Calculated properties

According to BEEF-vdW, on RPBE's structures, a (1 1 1)-oriented surface of Hf₂N in P4₂/mnm has an energy of adsorption E_ad of hydrogen at the BEEF-vdW level of -1.13 eV. According to QSGW, chalcopyrite CuInS₂ in I4̄2d has a calculated band gap of 1.43 eV. As measured, it has a band gap of 1.5 eV (optical absorption and thermoreflectance). At the r2SCAN level, a (0 0 1)-oriented surface of Sr₄Hf₃GeO₁₂ in P1̄ shows a surface energy σ of 1.28 J m-2. At the r2SCAN level, the (20-1) surface of MnNb2Te6 in C2/m shows an E_ads(H) from r2SCAN of 0.35 eV, a r²SCAN adsorption energy of OH of 0.933 eV and a r2SCAN adsorption energy of H relative to that of OH of -0.58 eV.